Calculated properties

KMgAs (P4/nmm, No. 129)
functional: GGA-PBE
lattice parameter along the a axis: 4.577 Å
length of lattice vector c: 7.868 Å
observed: a = 4.546, c = 7.716 Å

Sn2SiGe3 (P3m1), In substituting for Sn (site 2 of 2), 1 in 8
functional: GGA-PBE
lattice parameter along the a axis: 4.229 Å
length of lattice vector c: 10.50 Å
average distance from the dopant site to its 4 nearest neighbors: 2.675 Å
per-atom volume change ΔV/V0: -0.222 %

GeSi₇ (Amm2, No. 38)
functional: r²SCAN
lattice parameter along the a axis: 3.868 Å
b-axis lattice constant: 7.727 Å
length of lattice vector c: 10.92 Å

tausonite (strontium titanate), F replacing O, 1 of 24 replaced
functional: GGA-PBEsol
lattice parameter along the a axis: 3.899 Å
average distance from the dopant site to its 2 nearest neighbors: 2.056 Å
per-atom volume change ΔV/V0: 0.524 %

MgPdO₂ (R3̄m, No. 166)
functional: GGA-PBEsol
lattice parameter along the a axis: 3.070 Å
length of lattice vector c: 15.19 Å
D_calc: 6.539 g/cm^3
mean nearest-neighbour distance: 2.135 Å
shortest interatomic contact: 2.088 Å

4H-zinc sulfide, Bi replacing Zn (site 1 of 2), 1 of 16 replaced
functional: GGA-PBEsol
lattice parameter along the a axis: 3.810 Å
length of lattice vector c: 12.70 Å
average distance from the dopant site to its 4 nearest neighbors: 2.711 Å
per-atom volume change ΔV/V0: 3.732 %

cubic cadmium telluride
functional: GGA-PBEsol
lattice parameter along the a axis: 6.492 Å
observed: a = 6.486 Å (300 K)

RbSmS2 (R-3m)
functional: GGA-PBEsol
lattice parameter along the a axis: 4.136 Å
length of lattice vector c: 22.50 Å
D_calc: 4.483 g/cm^3
mean nearest-neighbour distance: 2.924 Å
shortest interatomic contact: 2.793 Å
observed: a = 4.141, c = 22.86 Å (α-NaFeO2 type, X-ray diffraction)

Cd₃CoS₄ (Amm2, No. 38)
functional: GGA-PBE
lattice parameter along the a axis: 4.064 Å
b-axis lattice constant: 8.167 Å
length of lattice vector c: 11.56 Å

Ge₃Si (R3̄m, No. 166), Bi replacing Ge (site 2 of 3), in-plane biaxial strain of +1%, (0001) orientation (pseudocubic {111}), 1-in-24 substitution
functional: GGA-PBE
lattice parameter along the a axis: 4.057 Å
length of lattice vector c: 39.69 Å
average distance from the dopant site to its 4 nearest neighbors: 2.721 Å
per-atom volume change ΔV/V0: 1.427 %

VTaSe₄ (P6̄m2, No. 187), at a (0001) biaxial strain of -0.8%
functional: PBE+D3(BJ)
lattice parameter along the a axis: 3.348 Å
length of lattice vector c: 12.13 Å

YAl₂N₃ (P2₁/m, No. 11)
functional: r²SCAN
lattice parameter along the a axis: 5.660 Å
b-axis lattice constant: 3.047 Å
length of lattice vector c: 7.517 Å
D_calc: 4.741 g/cm^3
mean nearest-neighbour distance: 2.020 Å
β (conventional cell): 92.58 deg

In3Al2P3As2 (Cm)
functional: GGA-PBEsol
lattice parameter along the a axis: 13.58 Å
b-axis lattice constant: 4.086 Å
length of lattice vector c: 10.03 Å
D_calc: 4.403 g/cm^3
mean nearest-neighbour distance: 2.443 Å
β (conventional cell): 119.7 deg

Pt₄SSe₃Te₄ (P3m1, No. 156)
functional: PBE+D3(BJ)
lattice parameter along the a axis: 3.898 Å
length of lattice vector c: 19.48 Å

Sn₅Ge₃Si₂ (R3m, No. 160), Al replacing Sn (next to 3 Ge and 1 Sn), with 20% aluminum
functional: r²SCAN
lattice parameter along the a axis: 4.194 Å
length of lattice vector c: 53.03 Å
average distance from the dopant site to its 4 nearest neighbors: 2.553 Å
per-atom volume change ΔV/V0: -4.417 %

Al₄P₂AsSb (P4̄2m, No. 111), Ge replacing P, 1 of 8 replaced
functional: GGA-PBE
lattice parameter along the a axis: 5.759 Å
length of lattice vector c: 5.760 Å
average distance from the dopant site to its 4 nearest neighbors: 2.494 Å
per-atom volume change ΔV/V0: 0.955 %